compound, symmetry, system, measured, functional, remark, result
CaPbPt3O8, "R3m, No. 160", "uniaxial strain ∥ [11-20]: +3%, transverse dimensions constant", -, DFT-LDA, -, uniaxial stress (tension positive) 7.072 GPa
Nb3Te4, "P6_3/m, No. 176", -3% [1-100] uniaxial strain, unstrained Nb3Te4 (P63/m): volume = 25.69 Å³/atom (diffraction), GGA-PBE, -, volume 26.1 Å^3/atom
PtPdGe2, "Pmc2_1, No. 26", in the PtNiGe2 lattice, -, GGA-PBE, -, DOS within ~0.2 eV of EF 0.233 states/eV per atom
ScIn7N8, C2/m, -, -, PET-OMat-S (machine-learned potential), -, volume 12.9 Å^3/atom
platinum silicide (PtSi), "Pm-3m, No. 221", in the CoSi lattice, -, GGA-PBEsol, -, mean nearest-neighbour (NN) spacing 2.384 Å; average nearest-neighbor distance at the 8-coordinate Pt site 2.384 Å
Ir7Ni, "C2/m, No. 12", +2.4% equibiaxial strain in (100), -, TPSS, -, calculated Eg 0.00 eV
3C-SiC, F-43m, +0.75% biaxial strain in the (110) plane, "unstrained SiC (β, sphalerite, F-43m): band gap = 2.3 eV (298 K)", HSE06@PBE, -, calculated Eg 2.21 eV
MoReTe4, "P-6m2, No. 187", -, -, r²SCAN, doubtful, DOS within ~0.2 eV of EF 0.326 states/eV per atom; maximum spin magnetic moment on a single atom 0.868 Bohr magnetons
HfPtS4, P2/m, -, -, DFT-LDA, -, hole effective mass (harmonic mean over directions) 0.557 m_0
ordered GaTe0.25Se0.75, "P3m1, No. 156", "uniaxial strain ∥ [1-100]: +1.5%, transverse dimensions constant", -, HSE06@PBE, -, calculated Eg 0.94 eV
TaSi3C4, P3m1, -, -, r²SCAN, -, volume 11.3 Å^3/atom
NiPtAl3, P3m1, -, -, GGA-PBEsol, -, volume 14.7 Å^3/atom
LiAsSe2, "P4/mmm, No. 123", -, -, GGA-PBE, doubtful: it includes the strain energy of another functional's geometry, total energy with respect to the C2/m structure 78.61 meV per atom
Hf5ZrN6, "C2/m, No. 12", -3% equibiaxial strain in (001), -, PET-OMAD-S (machine-learned potential), -, volume 11.1 Å^3/atom
GeSSe, "P3m1, No. 156", -, -, r2SCAN+rVV10, -, volume 21.4 Å^3/atom
PbZrS3, "Pnma, No. 62", -3.6% equibiaxial strain in (010), "PbZrS3 (Pnma): a = 9.013, b = 3.766, c = 13.924 Å (diffraction, on the paper's own axes)", GGA-PBE, -, lattice parameter a 8.992 Å; cell length b 3.868 Å; c-axis lattice parameter 13.57 Å; D_calc 5.554 g/cm³; mean nearest-neighbour (NN) spacing 2.584 Å; shortest S nearest-neighbour distance 2.495 Å